* HfTiW4N2 (P4mm, no. 99), m/n superlattice, m = 1, n = 1: TM (remark: doubtful: it includes the strain energy of another functional's geometry) enthalpy of formation -0.81 eV atom⁻¹
* MgCdCo2Ni2In2 (P-4m2, no. 115), m/n superlattice, m = 1, n = 1: PBEsol total magnetic moment per atom 0.11 Bohr magnetons per atom
* Rh8CuNi (P4/nmm, no. 129), m/n superlattice, m = 2, n = 2: MACE-MPA-0 (machine-learned potential) enthalpy of formation 0.03 eV atom⁻¹
* Zr2FeZn (P4/mmm): LAK density of states N(E) averaged over approximately EF ± 0.4 eV 0.685 states/eV per atom, spin polarisation in the vicinity of the Fermi level -7.71 %, largest local spin magnetic moment μ_spin 2.187 μB
* Y2PdAg (Fm-3m, no. 225): LDA (VWN) density of states N(E) averaged over approximately EF ± 0.4 eV 0.738 states/eV per atom
* SrPbBr (R-3m, no. 166): PBEsol+D3 (remark: doubtful: it includes the strain energy of another functional's geometry) enthalpy of formation -1.48 eV atom⁻¹
* In4TeS (C2/m, no. 12), m/n superlattice, m = 2, n = 2: r2SCAN average volume per atom 28.0 Å^3/atom
* BaPb2 (P-3m1, no. 164): PBEsol G_VRH 16.60 GPa, Young's modulus (Voigt–Reuss–Hill average) 42.72 GPa, elastic stiffness c11 65.68 GPa, elastic stiffness c12 23.94 GPa, elastic stiffness c13 24.00 GPa, elastic stiffness c33 37.11 GPa
* Mg2Ga2S5, ultrathin sheet, 2L, parallel, top-layer S over bottom-layer Ga: r²SCAN+D4 binding energy per unit area between the two layers 0.244 J/m2
* MgAgHf2Zr2Pd2 (P4mm), 1 + 1 superlattice: PBEsol density of states N(E) averaged over approximately EF ± 0.4 eV 0.534 states/eV per atom
* Zr3Sn (P63/mmc, no. 194): MACE-MPA-0 (machine-learned potential) enthalpy of formation -0.38 eV atom⁻¹
* NaAgCu2Zr2S6 (C2/m), 2 + 2 superlattice: PBEsol average volume per atom 18.2 Å^3/atom
* BaZn2Bi2 (I4/mmm, no. 139): HSE06 density of states N(E) averaged over approximately EF ± 0.4 eV 0.221 states/eV per atom
* Hf2Ge (I4/mcm): r²SCAN-L (remark: doubtful) density of states N(E) averaged over approximately EF ± 0.4 eV 0.410 states/eV per atom
* MnCoPtAl (F-43m, no. 216): PBEsol+DMFT largest local d moment surviving at long times in the paramagnet 3.648 μB, largest instantaneous d-shell magnetic moment 3.788 μB
* CuAgIn2Te4 (Pm), 2 + 2 superlattice: r2SCAN average volume per atom 32.4 Å^3/atom
* Ta4WRu3 (P4/mmm, no. 123): PET-MAD-S 1.6 (machine-learned potential) average volume per atom 16.0 Å^3/atom
* Zr2Mn2Co2SnPb (P-4m2, no. 115), m/n superlattice, m = 1, n = 1: r2SCAN (remark: not the ground state; doubtful: the cells may be in different spin or electronic states, so their differences needn't come from the stated change) density 9.056 g/cm³, average nearest-neighbour interatomic distance 2.774 Å, avg. distance from Sn to its 8 NNs 2.764 Å
* BiSeI (P63mc): LDA electron effective mass m* 0.62 m0
* LaYTa2O8 (P2, no. 3), m/n superlattice, m = 1, n = 1: SevenNet-0 (machine-learned potential) bulk modulus K 120 GPa
* Hf3Nb3Sn2 (R-3, no. 148), m/n superlattice, m = 2, n = 2: HSE06 computed bandgap energy 0.00 eV
* VS2 (P-3m1): HSE06+D3(BJ) density of states N(E) averaged over approximately EF ± 0.4 eV 0.436 states/eV per atom
* Zr2TaSb (P4/mmm, no. 123): WC computed bandgap energy 0.00 eV
* B2 MgY (Pm-3m): MACE-MPA-0 (machine-learned potential) enthalpy of formation -0.11 eV atom⁻¹ [observed: formation enthalpy -25.3 kJ/mol (by calorimetry)]